DFT results

Sm2S3 (Pnma) was studied in HSE06+D3 (remark: 4f levels left out), where its computed band gap equals 1.4 eV. Experiment gives Sm2S3 (Pnma) a band gap of 1.71 eV (orthorhombic). Within DFT (r2SCAN), BeZn3Se4 (P-43m, no. 215) is found to have a volumetric mass density of 5.09 g/cm³ and a ΔE vs. competing phases of 17 meV/atom. spinel zinc rhodium oxide (temperature: 300, grain: 20, mass of: Rh, mass: 45.0) was studied in Boltzmann equation in r2SCAN, with Rh's mass set to 45, where its relative coherence contribution to the lattice thermal conductivity at room temperature (BTE, r2SCAN, one element's mass changed) equals 1.30 %, its relative weight of four-phonon processes in the scattering of heat-conducting phonons at room temperature after changing the mass of one atomic species (r2SCAN Boltzmann transport) equals 4.4 %, its mean free path Λ_50 at which the normalized cumulative κ_lat reaches 0.5 (r²SCAN BTE, one element's mass modified, T = 300 K) equals 193.5 nm, its κ_L along a at room temperature (BTE, r2SCAN, one element's mass modified) equals 37.64 W/m-K, its b-axis lattice thermal conductivity at room temperature (BTE, r2SCAN) with the atomic mass of one element changed equals 37.64 W/m-K and its κ_ph ∥ c (300 K, phonon BTE, DFT-r2SCAN, modified mass for one element) equals 37.64 W/m-K. K2GeTe4 (P2_1/c, no. 14) was studied in an optimally tuned hybrid (PBE-based, with a spin-orbit correction), where its computed energy difference ΔE_g between the smallest direct and fundamental band gaps using the optimally tuned (OT) hybrid equals 0.06 eV. ordered Mg0.75Hg0.25O (Pmn2_1, no. 31) was studied in hybrid DFT (HSE06), where its computed min. direct gap equals 2.68 eV. Cu2Mg (Fd-3m, no. 227) was studied in r2SCAN+rVV10, where its G-modulus equals 42 GPa and its Young's modulus equals 111 GPa. Experimentally, it has a shear modulus of 36 GPa (Voigt average from measured stiffnesses). Within DFT (r2SCAN), SnHfS3 (Pnma, no. 62) (temperature: 300, carriers: holes, doping: 19) is found to have a p-type power factor anisotropy at room temperature (AMSET, best-axis peak over worst-axis value at the same doping) of 2.5, a peak p-type ZT at room temperature with an assumed lattice thermal conductivity of 0.07, a deformation potential E_def of the valence band of 2.3 eV and an electronic dielectric constant supplied to AMSET of 7.9. Within DFT (r2SCAN), the (201) surface of La2Ca2O5 (Cmce, no. 64) is found to have a surface formation energy of 1.0 J m⁻². Within DFT (r2SCAN), Sc2TiO5 (Pnma) is found to have an ε_∞ (r2SCAN) of 5.91. beta-SrGeP2O8 was studied in hybrid DFT (HSE06), where its volume per atom equals 12 Å³ per atom. In the lab, SrGeP2O8 (C2/c) shows a volume of 12.17 Å³/atom (293 K, diffraction). Within strained cells' stresses (r2SCAN), GaZn2O2N (Cmc2_1, no. 36) (temperature: 600, bands: hse06, carriers: electrons, doping: 19) is found to have a longitudinal elastic modulus (AMSET input) of 248 GPa. Nb3Mo2Ru (P-3m1) (spin-orbit: if heavy) was studied in DFT (r2SCAN), where its electrical resistivity due to phonon scattering at room temperature in the direction of highest conductivity (r²SCAN plus any spin-orbit coupling correction) equals 9.84 μΩ-cm, its resistivity along the most resistive direction divided by that along the least resistive (r²SCAN, any spin-orbit correction included) equals 1.05, its electrical resistivity due to phonon scattering at 77 K in the Ziman approximation, using r2SCAN with any correction for spin-orbit interaction equals 1.13 μΩ-cm, its temperature coefficient of the phonon-limited resistivity at room temperature (r2SCAN, with any spin-orbit correction) equals 0.380 % per K, its r2SCAN Drude scattering time τ of electrons at room temperature, including any SOC correction equals 13.3 fs and its ħω_p (r2SCAN, incl. any SOC correction) equals 6.02 eV. AlZnPS (R3m, no. 160) was studied in r2SCANh, where its computed band gap equals 3.1 eV. Within r2SCANh, SnMgAsP (I2_12_12_1, no. 24) is found to have an E_form of -0.4 eV/atom. Within r2SCAN+rVV10, Bi3Y4Te (R-3m, no. 166) is found to have an E_form of -1.3 eV/atom. Within hybrid DFT (HSE06), RhLa3O6 (P2_1/c, no. 14) is found to have a computed min. direct gap of 3.57 eV, a computed band gap in the presence of spin-orbit coupling of 3.42 eV, a volumetric mass density of 7.02 g/cm³ and a ΔE vs. competing phases of 114 meV/atom. Within DFT (PBEsol), the (10-1) surface of Hf6N5 (C2/m, no. 12) is found to have a work function φ of 2.8 eV. Within r2SCAN+rVV10, the (100) surface of cesium tetrafluorobromate (Immm, no. 71) is found to have a surface formation energy of 0.2 J m⁻². Within DFT (r2SCAN), Zr3Ti2Ga3 (P63/mcm) is found to have a computed band gap of 0.0 eV. PbLi2SiS4 (I-42m, no. 121) was studied in strained cells' stresses (r2SCAN), where its longitudinal elastic modulus (AMSET input) equals 75 GPa. SrCu9Zn2 (I41/amd) was studied in DFT (PBEsol), where its volumetric mass density equals 7.93 g/cm³, its ΔE vs. competing phases equals 23 meV/atom and its DOS(E_F) equals 0.34 per eV per atom. CBTS (P3_121, no. 152) was studied in r2SCAN0, where its computed min. direct gap equals 2.77 eV, its volumetric mass density equals 4.58 g/cm³ and its ΔE vs. competing phases equals -42 meV/atom. In experiments on it, the band gap is 1.88 eV (UV-vis diffuse reflectance). In experiments on BaCu2SnS4 (trigonal, P31), the density is 4.616 g/cm³ (X-ray density from lattice parameters). The (100) surface of SnAuMn (F-43m, no. 216) was studied in DFT (r2SCAN), where its work function φ equals 4.4 eV. perovskite CaRhO3 (Pnma) was studied in DFT (r2SCAN), where its absorption length at 30.4 nm (TDDFT) equals 9.8 nm, its absorption length at 58.4 nm (TDDFT) equals 7.7 nm, its reflectance at a wavelength of 30.4 nm from time-dependent density functional theory equals 4.03 % and its reflectance at a wavelength of 58.4 nm from time-dependent density functional theory equals 8.4 %. HfTe4 (P4/mcc, no. 124) was studied in derived from first-order quasi-harmonic phonons in HSE06 (with r2SCAN's k-mesh correction), where its thermoelastic relaxation strength Δ_TE (HSE06, T = 300 K) equals 8.78 parts per thousand. Within DFT (r2SCAN), Sn12Pt4Rb (Im-3, no. 204) is found to have a magnetic moment of 0.0 μ_B/atom. wurtzite-stannite ZnAg2GeS4 was studied in DFT (r2SCAN), where its E_form equals -0.5 eV/atom. As measured, ZnAg2GeS4 (phase not stated) has a formation enthalpy of -448.9 kJ/mol (298.15 K, from equilibrium with GeS, Ge and ZnS, extrapolated from about 500 K, EMF of galvanic cells). Within hybrid DFT (HSE06), In3CuSe5 (C222_1, no. 20) is found to have a computed min. direct gap of 0.84 eV and a computed band gap in the presence of spin-orbit coupling of 0.78 eV. Measurements on In3CuSe5 (phase not stated) find a band gap of 1.21 eV (298 K). HgLi2SiSe4 (I-42m, no. 121) was studied in DFT (r2SCAN), where its volumetric mass density equals 4.82 g/cm³, its ΔE vs. competing phases equals -12 meV/atom and its E_coh equals 3.14 eV/atom. Within HSE06, without spin-orbit coupling, ZnSc2S4 (Fd-3m) is found to have a computed photodiode band gap of 1.57 eV. PdAg2 (C2/m) was studied in DFT (r2SCAN), where its phonon-limited resistivity along the most conductive direction at room temperature equals 1.94 μΩ-cm. Within hybrid DFT (HSE06), magnesium bismuthate (P4_2/mnm, no. 136) is found to have a computed band gap of 1.0 eV. In the lab, Bi2MgO6 (P42/mnm) shows a band gap of 1.66 eV (trirutile, powder, UV-Vis diffuse reflectance).